Computed values

DFT-r2SCAN gives antifluorite Mg2Sn (Fm-3m, No. 225) an atomic volume of 25.8 Å³ per atom. Measurements on Mg2Sn (Fm-3m) find a volume of 25.73 Å³/atom (diffraction).

DFT-PBE gives a neutral missing Se atom in a sheet of TiSSe (36-site supercell) (remark: doubtful) a work function Φ of 5.24 eV.

DFT (LDA) gives a (001)-oriented B11 TiCu surface (11.8 Å thick) an electronic density of states near the Fermi level (within about 0.2 eV) of 1.137 states/eV per atom.

DFT-PBEsol predicts that an In dopant on a Hf site in GeHfO4 (F-43m, No. 216) (site fraction 1/4) has a M_tot per cell of 1 μ_B and a maximum spin magnetic moment on a single atom of 0.155 μ_B.

DFT-PBEsol gives the (001) surface of GaBi (P4/nmm) (14.1 Å film) an average nearest-neighbor distance of 2.910 angstrom, a distance between the top and bottom atomic planes of the slab of 12.84 angstrom and a min. internuclear distance of 2.871 angstrom.

PET-OMat-S (machine-learned potential) predicts that a neutral V vacancy in VTaNbC3 (P3m1) (24-atom cell, from the pure elements) has a defect formation enthalpy ΔH_f of 4.16 eV.

BLYP gives a (010)-oriented ordered Sn0.5Ge0.5O2 surface (Cmmm, No. 65) (13.1 Å thick) (remark: doubtful: it includes the strain energy of another functional's geometry) a surface energy of 0.65 J m-2.

PET-OMat-S (machine-learned potential) gives GaAlPSb (P3m1) a bulk modulus K of 58 GPa.

DFT-PBE gives Al8C3Ge3 (Cm) an electronic density of states near the Fermi level (within about 0.4 eV) of 0.178 states/eV per atom.

optB88-vdW gives a (001)-oriented LaNbO4 surface (I41/a, No. 88) (11.5 Å thick) an ionization energy of 6.85 eV.

PBE+D3(BJ) predicts that InSbSe3 (R3m) has a formation energy per atom of -0.39 eV/atom.

DFT-PBE predicts that a (100)-oriented VS surface (Pnma, No. 62) (8.8 Å thick) has a surface energy of 0.98 J m-2.

DFT-PBE predicts that KScHfSnO6 (Pm) has a mean electronic dielectric constant ε_∞ of 4.194 and a zero-frequency electronic refractive index (directional average) of 2.048.

MACE-MPA-0+D3(BJ) (machine-learned potential) gives ordered InTe0.5Se0.25S0.25 (Pm, No. 6) a lowest ω_opt(Γ) (< 0 if imaginary) of 37.43 cm^-1.

DFT-PBE predicts that an isolated sheet of VReS4 has a calculated band gap E_g of 1.15 eV.

DFT-PBEsol gives ordered InGaSb0.75As0.25Bi (R3m, No. 160) a calculated band gap E_g of 0.00 eV.

DFT (LDA) predicts that CoTi (Pm-3m, No. 221) (remark: doubtful) has an atomic volume of 12.2 Å³ per atom.

DFT-r2SCAN gives an As dopant on an O site (site 5 of 6) in TaNbO5 (P2/m, No. 10) (dopant: As, 5%) a lattice parameter along the a axis of 5.408 angstrom, a cell length b of 3.604 angstrom, a lattice parameter c of 12.30 angstrom, a mean distance between the dopant and its 2 nearest neighbours of 2.653 angstrom and a relative change in mean atomic volume of -0.668 %.

PET-OMat-S (machine-learned potential) predicts that TaSiC2 (P63mc, No. 186) (remark: without LO-TO splitting) has a maximum zone-center phonon frequency (no LO-TO splitting) of 722 cm^-1.

DFT-PBEsol gives ThCr2Si2-type BaPd2As2 (I4/mmm, No. 139) an electronic density of states near the Fermi level (within about 0.4 eV) of 0.475 states/eV per atom.

DFT-PBE gives a neutral missing Si atom in orthorhombic tridymite (SiO2) (C2221, No. 20) (36-atom cell, O-rich growth conditions) a defect formation enthalpy ΔH_f of 7.37 eV.

DFT (LDA) predicts that a sheet of orthorhombic GeS (Pnma) (1 layer) has an electron affinity of 3.52 eV. When GeS (Pnma) is measured, the electron affinity is 4.11 eV (photoemission ionisation energy minus band gap).

DFT-PBE predicts that the (100) surface of PdCu5 (C2/m) (19.0 Å film) has a calculated band gap E_g of 0.00 eV.

DFT-HSE06 gives a sheet of GeBi2Te4 (under +1% of biaxial strain in its plane) a calculated largest gap near E_F of 0.607 eV and a calculated E_LUMO − E_HOMO of 0.607 eV.

WC gives the (110) surface of AgY (Pm-3m) (15.2 Å film) an electronic density of states near the Fermi level (within about 0.2 eV) of 0.816 states/eV per atom.

PET-MAD-S 1.6 (machine-learned potential) gives the neutral H interstitial in ordered Hf0.5Ti0.5N (P-6m2, No. 187) (pure-element reservoirs, 36-atom supercell) a defect formation enthalpy ΔH_f of 0.85 eV.

rVV10 predicts that a (0001)-oriented α-Ga2O3 surface (4.5 Å thick) has an electron affinity of 4.06 eV. In experiments on Ga2O3 (C2/m), the electron affinity is 4 eV.

DFT-PBE gives a (11-20)-oriented PTaC2 surface (R3m, No. 160) (15.2 Å thick) a work function Φ of 3.64 eV.

DFT-PBEsol gives a Mo dopant on a W site in a sheet of WTe2 (site fraction 1/12) an ionization energy of 4.78 eV.

r²SCAN+D3(BJ)-ATM gives a Nb dopant on a Ti site (site 2 of 2) in La2Ti2O7 (Cmc21, No. 36) (site fraction 1/8) a M_tot per cell of 0.975 μ_B and a maximum spin magnetic moment on a single atom of 0.174 μ_B.

DFT-PBE gives RuNiGeSi (P21, No. 4) (remark: doubtful: it includes the strain energy of another functional's geometry) a formation energy per atom of -0.38 eV/atom.

DFT-PBE gives a (110)-oriented MnZn surface (Pm-3m, No. 221) (10.4 Å thick) a work function Φ of 4.65 eV.